## Cd₃HgSe₄ (Pm), (100) biaxial strain, ε_∥ = -3.6%, ε_⊥ = 0
PBE0 results
theoretical VBM–CBM gap: 1.85 eV

## Sn₂SSe₃ (Cm), fixed Ge₂SSe₃ cell
HSE06+D3(BJ) results
theoretical VBM–CBM gap: 2.12 eV

## CsKAu₂Cl₈ (C2), +1.5% [010]/[001] shear strain
GGA-PBEsol results
theoretical VBM–CBM gap: 2.00 eV

## VSb₃Se₈ (R-3m)
DFT-LDA results
theoretical VBM–CBM gap: 0.00 eV

## Nb₄CrB₆ (Cmmm)
MS0 results
theoretical VBM–CBM gap: 0.00 eV

## Ti8Si2C3N (Cm), +4.5% shear strain between [001] and [010]
TASK results
theoretical VBM–CBM gap: 0.00 eV

## Fe₂MnNi₄ (Imm2)
HSE results
theoretical VBM–CBM gap: 0.00 eV

## DySH (P-6m2)
HSE results
remark: doubtful
theoretical VBM–CBM gap: 1.92 eV

## GeIn₂S₄ (I-4m2), fixed GeBi₂S₄ cell
GGA-PBEsol results
theoretical VBM–CBM gap: 0.00 eV

## HgTe (F-43m), -3% biaxial strain in the (110) plane, other dimensions held
B1WC results
remark: doubtful: the k-mesh, or the interpolation on it, may be too coarse
theoretical VBM–CBM gap: 0.35 eV
measured: unstrained HgTe (F-43m): band gap = 0.0 eV (300 K)

## WAg3 (Pm-3m)
GGA-PBEsol results
theoretical VBM–CBM gap: 0.00 eV

## PbAs₄Se₇ (P-3m1)
HSE results
theoretical VBM–CBM gap: 0.72 eV

## HfTiZr₂Se₂Te₆ (P1)
DFT-LDA results
theoretical VBM–CBM gap: 0.00 eV

## Ba₂AuNiSb₂ (P-6m2)
HSE results
theoretical VBM–CBM gap: 0.00 eV

## SbSeBr (P63mc)
rSCAN results
theoretical VBM–CBM gap: 1.09 eV
measured: SbSeBr (SbSI type, Pnma): band gap = 1.84 eV

## MgHg2WN4 (I-42m)
r²SCAN results
theoretical VBM–CBM gap: 0.44 eV

## ScTiNO2 (Imma)
TASK results
theoretical VBM–CBM gap: 0.61 eV

## Zr₄CoNiGe₂Si₂ (Cm)
HSE results
theoretical VBM–CBM gap: 0.00 eV

## InAlPAs (Pmm2)
rVV10 results
theoretical VBM–CBM gap: 0.95 eV

## Ni2Se3S (C2/m), C2/m order with 29% unlike pairs
BEEF-vdW results
theoretical VBM–CBM gap: 0.00 eV

## SbInO3 (Cm)
GGA-PBEsol results
remark: doubtful: it relaxed to a cell whose proportions differ from the given one's by over 8%
theoretical VBM–CBM gap: 2.71 eV

## Co2Ag2Ru3 (Cm)
HSEsol results
remark: doubtful: it relaxed to a cell whose proportions differ from the given one's by over 8%
theoretical VBM–CBM gap: 0.00 eV

## Mn₃Sn₂ (Pnma)
HSE results
theoretical VBM–CBM gap: 0.00 eV

## Sr4Li4AsPBi2 (P-6m2)
M05-2X results
theoretical VBM–CBM gap: 3.76 eV

## LuNi₅ (P6/mmm), uniaxial strain ∥ [0001]: +3%, transverse dimensions constant
HSE results
theoretical VBM–CBM gap: 0.00 eV

## C16H12N2O8PtS4 (P-1), at 2 GPa
r²SCAN+rVV10 results
theoretical VBM–CBM gap: 1.13 eV

## RuPtCoAl₃ (P4mm), (001) biaxial strain, ε = +1.5%
GGA-PBEsol results
theoretical VBM–CBM gap: 0.00 eV

## YFeIrSi2 (I-4m2), +1% biaxial strain in the (001) plane
HISS+SOC results
theoretical VBM–CBM gap: 0.00 eV

## TiGeO₄ (I4₁/amd)
HSE results
theoretical VBM–CBM gap: 4.40 eV

## SrPbHgO2Cl2 (Cm)
HSE results
theoretical VBM–CBM gap: 3.98 eV

## NbGe₂ (I4/mmm), (001) biaxial strain, ε = -1.5%
HSE results
theoretical VBM–CBM gap: 0.00 eV
measured: unstrained NbGe2 (P6222): band gap = 0 eV (a metal, no gap)

## TaNb₂Mo₂W₆ (Cm), (100) biaxial strain, ε = -1%
HSE results
theoretical VBM–CBM gap: 0.00 eV